Computed values

Task: estimate the SevenNet-l3i5 (machine-learned potential) result for SiGe3O8 (C2).
Answer: E_f -1.90 eV/atom

Q: What does DFT (PBE) give for Ba2ZrTiO6 (P4/mmm) ((110) biaxial strain, ε_∥ = -1.5%, ε_⊥ = 0)?
A: The effective mass of electrons is 0.62 m₀.

Task: estimate the DFT (r2SCAN) result for cubic perovskite BaTiO3 (+0.5% uniaxial strain parallel to [110]).
Answer: mean atomic volume 12.8 Å3/atom
In the lab, unstrained BaTiO3 (Pm-3m) shows a volume of 13.14 Å³/atom (298 K, diffraction).

Task: estimate the DFT (PBEsol) result for rock salt LaS (Fm-3m) (external pressure of 1.5 GPa).
Answer: mean atomic volume 24.0 Å3/atom
In experiments on LaS (Fm-3m) at ambient pressure, the volume is 25.08 Å³/atom (diffraction).

Task: estimate the MACE-MPA-0 (machine-learned potential) result for In3AlN4 (Pc) ((001) biaxial strain, ε_∥ = +2%, ε_⊥ = 0).
Answer: strain energy 10.56 meV atom⁻¹ and ⟨σ_∥⟩ (tension positive) 5.572 GPa

Task: estimate the PET-MAD-S 1.6 (machine-learned potential) result for NaCuBr2 (P4/mmm).
Answer: Voigt–Reuss–Hill shear modulus 13.98 GPa, modulus of elasticity (Hill average) 37.11 GPa, elastic tensor component C11 54.22 GPa, elastic tensor component C12 31.36 GPa, elastic tensor component C13 23.44 GPa and elastic tensor component C33 58.32 GPa

Task: estimate the LAK result for InGa (C2/m).
Answer: computed band-gap energy 0.00 eV

Q: What does hybrid DFT (HSE06) give for La2NiS4 (I4/mmm) (-3% uniaxial strain parallel to [001])?
A: The net magnetization is 0.10 Bohr magnetons per atom.

Q: What does hybrid DFT (HSE06) give for sphalerite ZnTe?
A: The computed band-gap energy is 2.29 eV.
Experimentally, ZnTe (F-43m) has a band gap of 2.25 eV (sphalerite, at Γ).

Task: estimate the DFT (PBE) result for NbWO4 (Cmmm) (external pressure of 4 GPa).
Answer: mean atomic volume 11.4 Å3/atom

Task: estimate the DFT (PBEsol) result for In2Al4N5P (P3m1) ((0001)-plane biaxial strain: +1%).
Answer: mean atomic volume 13.6 Å3/atom

Task: estimate the HSE03 result for Lu2GaScS6 (P-6m2).
Answer: computed minimum direct band gap 1.444 eV

Q: What does DFT (r2SCAN) give for Co3PtSi4 (R3)?
A: The density of states within about 0.2 eV of the Fermi energy is 0.424 states/eV per atom.

Q: What does DFT (PBEsol) give for Ca2TiSnO6 (P4/mmm) (remark: doubtful)?
A: The effective mass of electrons is 0.64 m₀.

Task: estimate the DFT (PBE) result for CrVO4-III (-1.5% strain along the [001] axis, no transverse cell relaxation).
Answer: avg. NN distance r_NN 1.763 Å, shortest O–neighbor distance in the first coordination shell 1.668 Å and maximum first-shell bond length around oxygen 2.000 Å

Task: estimate the DFT-LDA result for CrF2 (P21/c) ((100)-plane biaxial strain: +2.4%).
Answer: mean atomic volume 12.1 Å3/atom
As measured, unstrained CrF2 (P21/c) has a volume of 12.96 Å³/atom (diffraction).

Task: estimate the PET-OMat-S (machine-learned potential) result for InGaSb2 (P3m1) (+2% strain along the [11-20] axis, no transverse cell relaxation).
Answer: strain energy 2.704 meV atom⁻¹ and uniaxial stress (tension positive) 1.285 GPa

Q: What does PET-OMAD-S (machine-learned potential) give for a sheet of Nb2SeTe3 (-0.8% uniaxial strain along a shortest lattice vector)?
A: The strain energy is 0.157 meV atom⁻¹ and the σ_2D (uniaxial, tensile positive) is -0.238 N/m.

Q: What does PET-OMat-S (machine-learned potential) give for Sr2HfNbO6 (I4/m) ((100)-plane biaxial strain: -1.5%)?
A: The strain energy is 5.726 meV atom⁻¹ and the ⟨σ_∥⟩ (tension positive) is -4.507 GPa.

Task: estimate the RPBE result for L10 PdZn (P4/mmm).
Answer: K_0 128 GPa

Q: What does DFT (PBE) give for Ti2V2Si3Ge (Pm) (-1% uniaxial strain parallel to [010])?
A: The density of states within about 0.2 eV of the Fermi energy is 0.709 states/eV per atom, the strain energy is 0.759 meV atom⁻¹ and the uniaxial stress (tension positive) is -1.689 GPa.

Task: estimate the DFT (r2SCAN) result for Ga7Te10 (R32) (external pressure of 6 GPa).
Answer: (V − V_0)/V_0 -15.25 %

Task: estimate the PET-MAD-S 1.6 (machine-learned potential) result for PbZnSeTe (R3m).
Answer: mean atomic volume 33.8 Å3/atom

Q: What does DFT (PBE) give for LaGe2TaO8 (I-4m2) (remark: without LO-TO splitting)?
A: The maximum zone-center phonon frequency (no LO-TO splitting) is 835 cm⁻¹.